Calculated properties

1. open-framework Si (Si24) in Cmcm, W_Si center (site 2 of 3), sublattice concentration 1/36: hybrid DFT (HSE06) calculated maximum bandgap in the neighbourhood of the Fermi energy 0.965 eV, calculated energy of the lowest unoccupied state relative to the highest occupied state 0.965 eV, total spin moment per cell 2 μ_B, largest single-site spin moment (m_max) 1.271 μ_B [expt.: undoped Si (Si24, orthorhombic, Cmcm): band gap 1.3 eV (direct, approximate value)]
2. chalcopyrite ZnSiAs2 in I-42d, Bi_As center, sublattice concentration 1/16: DFT-LDA (remark: doubtful: it includes the strain energy of another functional's geometry) ΔE_sub 1.36 eV
3. Mn2IrPtSn2 in P-4m2: DFT (r2SCAN) bulk modulus 121 GPa
4. MgAu6Zn5 in C2/m, neutral Vac_Zn center (site 2 of 3), 24-site supercell: DFT (r2SCAN) average outward relaxation of the first-neighbor shell around the defect -0.114 angstrom, greatest distance moved by any host atom 0.208 angstrom
5. SrMg6Zn4 in P-6m2, Pb_Mg center (12-fold site), sublattice concentration 1/18: PBEsol+D3(BJ) DOS within ~0.4 eV of E_F 0.369 states/eV per atom
6. TaN in P63/mmc: DFT (r2SCAN) V/N 10.6 Å³/atom [expt.: volume 9.89 Å³/atom (diffraction)]
7. TaNb3Co4P4 in Pm: DFT (PBEsol) DOS within ~0.4 eV of E_F 0.699 states/eV per atom, TaCoP–NbCoP mixing energy (Pnma endmembers as reference) -1.365 meV/atom
8. BeHg4Te5 in Cm, (010) slab, 6.7 Å thin film: HSEsol calculated direct band gap 1.583 eV
9. AgGa2AsSe2 in I-4m2, Sn substituting for Ga, 1 in 10: DFT (r2SCAN) total spin moment per cell 0.926 μ_B, largest single-site spin moment (m_max) 0.152 μ_B
10. Ta4WMo5 in P4/mmm: DFT (PBEsol) V/N 16.2 Å³/atom
11. Ca2LaGa6 in P6/mmm, (10-10) slab, 6.4 Å thin film: DFT (PBEsol) DOS within ~0.2 eV of E_F 0.913 states/eV per atom
12. La2Zr3Zn2 in R3m, (11-20) surface, 12.7 Å film: DFT (r2SCAN) E_vac − E_F 3.38 eV